Simulation summary

crystal  symmetry  system  functional  remark  electron affinity [eV]  experiment
monoclinic ordered ZrSe1.5S0.5  Cm, monoclinic  freestanding sheet, N = 2 layers  DFT (LDA)  -  5.65  -
(001)-oriented tetragonal TiGeO4 surface  I4_1/a, tetragonal  d_slab = 7.7 Å  DFT (LDA)  -  4.88  -
monoclinic lithium bismuth bromide LiBiBr4  C2/m, monoclinic  freestanding sheet, N = 2 layers  PBE+D3(BJ)  -  4.45  -
(001)-oriented monoclinic sodium bismuth oxide NaBiO2 surface  P2_1/m, monoclinic  d_slab = 12.9 Å  DFT-PBE  doubtful: the cells may differ in a second way, such as a distortion that only some of them made, so their differences needn't come from the stated change  2.21  -
(10-11)-oriented hexagonal Rb2CO3 surface  P6_3/mcm, hexagonal  d_slab = 4.1 Å  DFT-PBEsol  -  0.75  -
KInS2  I-42d  (110) surface, 7.6 Å film  DFT-PBE  -  2.87  -
wurtzite GaN  P63mc  (10-10) surface, 5.5 Å film  DFT (r2SCAN)  -  3.66  electron affinity = 4.06 eV ((10-10) face, scanning tunnelling spectroscopy in vacuum)
rock-salt CaS  Fm-3m  (001) surface, 11.3 Å film  PW91  -  2.40  -
(11-20)-oriented hexagonal diamond Si surface  -  3.8 Å layer with hydrogen surface passivation  DFT-PBEsol  -  2.65  -
(11-20)-oriented trigonal Y2CH2 surface  P-3m1, trigonal  d_slab = 7.3 Å  revPBE  -  2.07  -
(110)-oriented triclinic ordered Sb2Se1.5Te1.5 surface  P-1, triclinic  d_slab = 14.0 Å  DFT-PBEsol  -  4.54  -
(001)-oriented bronze-phase TiO2 surface  -  d_slab = 18.8 Å  DFT-PBEsol  -  4.42  TiO2 (phase not stated): electron affinity = 4.1 eV
(10-11)-oriented trigonal barium cadmium antimonide BaCd2Sb2 surface  P-3m1, trigonal  d_slab = 3.7 Å  DFT (LDA)  -  3.20  -
(010)-oriented orthorhombic ZnAs surface  -  d_slab = 3.7 Å  HSE06@PBE  -  3.41  -
α-Ga2O3  R-3c  (0001) surface, 6.7 Å film  DFT-PBEsol  -  4.09  Ga2O3 (C2/m): electron affinity = 4 eV
(010)-oriented orthorhombic Cd3SeTe2 surface  Imm2, orthorhombic  d_slab = 6.7 Å  DFT (LDA)  -  4.14  -
cuprite (Cu2O)  -  (111) surface plane, d_slab = 7.5 Å  DFT-PBE  -  4.33  Cu2O (cuprite, Pn-3m): electron affinity = 3.3 eV (approximate)
HfTiO4  Pmma  (100) surface, 7.8 Å film  WC  -  4.58  -
(110)-oriented tetragonal aluminum scandium gallium nitride AlScGaN3 surface  I4mm, tetragonal  d_slab = 8.6 Å  DFT-PBEsol  -  2.60  -
(110)-oriented cubic aluminum antimonide AlSb surface  F-43m, cubic  d_slab = 13.2 Å  DFT (LDA)  -  4.35  electron affinity = 3.6 eV ((110) face, photoelectric threshold minus the band gap)
(001)-oriented monoclinic ordered Ge0.5Si0.5O2 surface  P2_1, monoclinic  d_slab = 7.1 Å  DFT-PBE  -  5.35  -
ordered Sb2Te2.5S0.5  -  freestanding sheet  PBE0@PBE  -  3.72  -
(110)-oriented half-Heusler BiCoZr surface  -  d_slab = 4.3 Å  DFT-PBEsol  -  3.81  -
LaBC  I4mm  (100) surface, 8.0 Å film  DFT-PBEsol  -  1.58  -